r2SCAN+U run on monoclinic H2Mn2Ni13O32Zn15 (Cm) finished: largest atomic moment = 4.17 μB, magnetisation = 0.00 T, lead of parallel spins over the best other order = -7 meV per magnetic atom
r2SCAN+U run on monoclinic MnO48Ti23 (Cm) (remark: the magnetic order is undecided) finished: largest atomic moment = 2.55 μB, magnetisation = 0.04 T, lead of parallel spins over the best other order = 0.0 meV per magnetic atom
r2SCAN+U+rVV10 run on NiMoO4 (P2/c) finished: largest atomic moment = 1.68 μB, magnetisation = 0.00 T, lead of parallel spins over the best other order = -3 meV per magnetic atom [experiment: NiMoO4 (C2/m): ordered moment = 1.45 μB (for Ni, 1.5 K, neutron powder diffraction)]
r2SCAN+U run on orthorhombic Cu24O32PdSr7 (Cmm2) finished: largest atomic moment = 0.64 μB, magnetisation = 0.00 T
r2SCAN run on Li2CoN (P4/mmm) finished: largest atomic moment = 1.43 μB, magnetisation = 0.00 T, lead of parallel spins over the best other order = -398 meV per magnetic atom
r2SCAN run on 2H-TaSe2 (P63/mmc) finished: largest atomic moment = 0.41 μB, magnetisation = 0.00 T, lead of parallel spins over the best other order = -25.8 meV per magnetic atom
r2SCAN run on orthorhombic FeSe16VW6 (Amm2) (remark: the magnetic order is undecided) finished: largest atomic moment = 2.74 μB, magnetisation = 0.02 T, size of the spin polarisation at Fermi level = 100 %, lead of parallel spins over the best other order = 0.0 meV per magnetic atom
r2SCAN+U run on monoclinic Co2Mn4O11 (C2/c) finished: largest atomic moment = 2.54 μB, magnetisation = 0.00 T, lead of parallel spins over the best other order = -19 meV per magnetic atom